DFT results

Task: estimate the PET-MAD-S 1.6 (machine-learned potential) result for AsGa2N2Sb (P3m1).
Answer: energy of formation 0.23 eV per atom

Q: What does PET-OMAD-S (machine-learned potential) give for ScGaAl2N4 (scandium gallium aluminum nitride) (Pmm2) (+2% biaxial strain parallel to (001))?
A: The volume is 11.7 Å³ per atom.

Q: What does TASK give for Mg2HgTe3 (Cc)?
A: The calculated band gap is 2.36 eV.

Experiment gives CuAl2 (I4/mcm) a volume of 14.96 Å³/atom (diffraction).
Task: estimate the PET-MAD-S 1.6 (machine-learned potential) result for CuAl2 (P2/m).
Answer: volume 14.1 Å³ per atom

Task: estimate the AM05 result for the In-Sn compound In4Sn (C2/m) (+0.75% biaxial strain parallel to (001)).
Answer: volume 26.2 Å³ per atom

Task: estimate the HISS result for the Cd-Ag compound Cd3Ag (Cmmm).
Answer: lowest optical phonon at the zone centre (negative if imaginary) 49.20 cm⁻¹

Q: What does DFT-PBEsol give for HfZr2C2 (hafnium zirconium carbide) (R-3m)?
A: The lowest optical phonon at the zone centre (negative if imaginary) is 131.3 cm⁻¹, the resistivity from phonons at 300 K (in the basal plane) is 14.57 μΩ cm, the resistivity from phonons at 300 K (along c) is 38.24 μΩ cm, the electron-phonon coupling constant λ is 0.162 and the electrons' mean free path at 300 K is 12.02 nm.

Task: estimate the SCAN result for HfNbO4 (hafnium niobium oxide) (I-4m2) (8 GPa).
Answer: volume 13.1 Å³ per atom

Task: estimate the DFT-r2SCAN result for manganese tetraboride (MnB4) (Pnnm).
Answer: calculated band gap 0.00 eV

Task: estimate the DFT-PBEsol result for Mo3Rh2Cu3 (Amm2).
Answer: lowest optical phonon at the zone centre (negative if imaginary) 65.05 cm⁻¹

Q: What does DFT-PBEsol give for MgSSeTe2Zn3 (Amm2)?
A: The bulk modulus is 54 GPa.

Task: estimate the DFT-r2SCAN result for GeO4Ti (Cmmm) (-0.75% strain applied along the [001] axis).
Answer: energy relative to the unstrained cell 0.817 meV/atom and uniaxial stress, positive in tension -3.310 GPa

Q: What does TPSS give for Cs2KYCl6 (cesium potassium yttrium chloride) (Fm-3m)?
A: The calculated smallest direct gap is 5.463 eV.

Q: What does r²SCAN+D3(BJ)-ATM give for Sn3GeS2Se6 (P3m1) (-1.2% uniaxial strain along [1-100])?
A: The volume is 24.7 Å³ per atom.

Q: What does DFT-PBEsol give for Ba2AlGa3O8 (P1)?
A: The energy of formation is -2.47 eV per atom.

Experiment gives MgGeO3 (Pbca) an optical gap of 5.68 eV (polycrystal, 295 K, diffuse reflectance).
Task: estimate the r²SCANh result for magnesium metagermanate (MgGeO3) (C2/m).
Answer: calculated band gap 4.57 eV